Simulation summary

At the DFT-PBEsol level, KNa2AgO2 (space group I4mm) shows a low-frequency dielectric constant of 8.9. At the DFT-PBEsol level, CdNi3O4 (space group C2/m) (shear strain of +2.25% between the [100] and [001] directions) shows a magnetic moment of 0.00 μ_B/atom. According to LAK, Li2VSe2 (space group P-4m2) (FM ordering) (remark: doubtful: it includes the strain energy of another functional's geometry) has an E_form of -1.05 eV atom⁻¹. According to DFT-PBE, Pb3ZrSn2O9 (space group Pmm2) (cell parameters taken from Pb3ZrTi2O9) has an average nearest-neighbor distance ⟨d_NN⟩ of 2.102 Å and a mean Sn-site bond distance (CN = 5) of 2.025 Å. According to DFT-PBE, cinnabar-type CdTe (space group P3_221) has an E_form of -0.35 eV atom⁻¹. When CdTe (zincblende, F-43m) is measured, the formation enthalpy is -100.8 kJ/mol (300 K). According to DFT-PBEsol, TiIr3O8 (space group C2/m) (2.5 GPa) has a near-Fermi-level density of states (DOS, window half-width ≈ 0.4 eV) of 0.406 states/eV per atom. At the DFT-PBEsol level, In4Al2As3Sb3 (space group P3m1) (-0.8% uniaxial strain along [11-20]) shows an average transverse strain of 0.242 %. At the optB88-vdW level, BiSbSeTe2 (space group R3m) shows an incompressibility of 30 GPa. At the DFT-PBEsol level, In3GaAs4 (space group P-43m) (remark: doubtful: it includes the strain energy of another functional's geometry) shows an E_form of -0.20 eV atom⁻¹. At the PET-OMat-S (machine-learned potential) level, hexagonal close-packed Ag (ε_biax = -3% in the (0001) plane, all other strains zero) shows a lowest zone-center optical phonon frequency (negative if imaginary) of 63.60 cm^-1. At the r2SCAN0 level, CaTe (space group P63/mmc) shows a calculated band gap E_g of 3.72 eV. As measured, CaTe (Fm-3m) has an optical gap of 4.1 eV. At the DFT-PBEsol level, Li2NbOsS6 (space group R-3) shows a near-Fermi-level density of states (DOS, window half-width ≈ 0.2 eV) of 0.708 states/eV per atom. At the hybrid DFT (HSE06) level, BC2N (space group Pmm2) shows a calculated lowest direct band-gap energy E_dir of 3.062 eV. At the HSE06@PBE level, GaAl2AsSb2 (space group Pm) (shear strain of +0.75% between the [010] and [100] directions) shows a calculated lowest direct band-gap energy E_dir of 1.047 eV. At the MACE-MPA-0 (machine-learned potential) level, MoP (space group I41md) (on the lattice of TaP) (remark: without LO-TO splitting) shows a highest phonon wavenumber at q = 0 (without LO–TO splitting) of 281 cm^-1. In experiments on unstrained MoP (P-6m2), the highest zone-centre phonon is 409 cm⁻¹ (single crystal, Raman at room temperature). According to PBE+U, BaVSi3O9 (space group Cc) has a maximum site-projected spin moment of 1.000 μ_B. According to DFT (LDA), Ga2AlP2Sb (space group Imm2) has an E_form of -0.31 eV atom⁻¹. According to DFT-PBEsol, AlVO4 (space group P-42_1m) (12 GPa) has an atomic volume of 9.0 Å³ per atom. At the DFT-PBEsol level, Hf2Nb3C2N3 (space group C2/m) shows an E_form of -1.26 eV atom⁻¹. According to PBE+D2, zinc-blende GaAs has a conduction-band effective mass of 0.04 mₑ. In the lab, it shows an electron mass of 0.067 m_e (cubic, 300 K). According to mBJ, In3PAs2 (space group I-4m2) has a calculated band gap E_g of 0.65 eV. Experimentally, In3PAs2 (alloy, F-43m) has a band gap of 0.7 eV (0 K, transmission edge and photoluminescence). According to DFT (LDA), H2TeO4 (space group P2_12_12_1) has a directionally averaged hole effective mass (harmonic mean) of 4.487 mₑ. At the RPBE level, α-LiAlO2 shows a calculated band gap E_g of 6.23 eV. At the HSEsol level, ScCu3Se3 (space group R-3) (5 GPa) shows a calculated band gap E_g of 1.57 eV. According to optB86b-vdW, LaIr3Pb2 (space group P6/mmm) has an atomic volume of 21.3 Å³ per atom. According to DFT-PBEsol, IrCoNi6Si8 (space group Pm) has a mean Co-site bond distance (CN = 10) of 2.453 Å. According to DFT-PBEsol, NaLiNb2O6 (space group R3) ((11-20) biaxial strain, ε = +0.75%) has a directionally averaged hole effective mass (harmonic mean) of 2.671 mₑ, an E_strain of 0.738 meV/atom and an average in-plane normal stress (+ tensile, − compressive) of 1.648 GPa. According to r2SCAN+D3(BJ), β-BiI has a calculated band gap E_g of 0.99 eV. As measured, it has a band gap of 0.09 eV (ARPES). At the DFT (LDA) level, NiAgAl3 (space group P3m1) ((0001) biaxial strain, ε = +1.2%) shows a near-Fermi-level density of states (DOS, window half-width ≈ 0.4 eV) of 0.216 states/eV per atom, an E_strain of 3.652 meV/atom and an average in-plane normal stress (+ tensile, − compressive) of 3.241 GPa. According to DFT-PBE, a two-dimensional (2D) nanosheet of Sb2Te3 has an electron affinity χ of 4.26 eV. At the DFT-PBE level, ZrSiC2 (space group R3m) shows an atomic volume of 13.4 Å³ per atom. According to PBE+D3(BJ), CuAlSe2 (space group R-3m) (remark: doubtful) has a directionally averaged hole effective mass (harmonic mean) of 0.567 mₑ.